First-principles data

## LaCmAu₂ [P2₁/m]
r2SCAN results
cell volume per atom: 26.4 Å³/atom

## NiCa [R-3m]
r2SCAN results
cell volume per atom: 24.7 Å³/atom

## Al₂Co [P2₁/c]
r2SCAN results
cell volume per atom: 12.6 Å³/atom

## GaCuBaP₂ [Imma]
r2SCAN results
cell volume per atom: 20.7 Å³/atom

## Ru₃Ge [P6₃/mmc]
r2SCAN results
cell volume per atom: 13.8 Å³/atom

## Ga2Ge7 [P-3m1]
r2SCAN results
cell volume per atom: 22.1 Å³/atom

## TaSr₂P₂ [Cm]
r2SCAN results
cell volume per atom: 25.3 Å³/atom

## RuFeCo₂S₅ [C2/m]
r²SCAN+rVV10 results
cell volume per atom: 14.9 Å³/atom

## Cu2MnTe2 [P-3m1]
r2SCAN results
cell volume per atom: 21.3 Å³/atom

## ScOBr [P4/nmm]
r²SCAN+D4 results
cell volume per atom: 18.2 Å³/atom
expt.: ScOBr (Pmmn): volume 20.36 Å³/atom (293 K, diffraction)

## HfAl₂Se₅ [P6₃mc]
r²SCAN+rVV10 results
cell volume per atom: 23.8 Å³/atom

## Y2Ti3B2 [P2/c]
r2SCAN results
cell volume per atom: 18.6 Å³/atom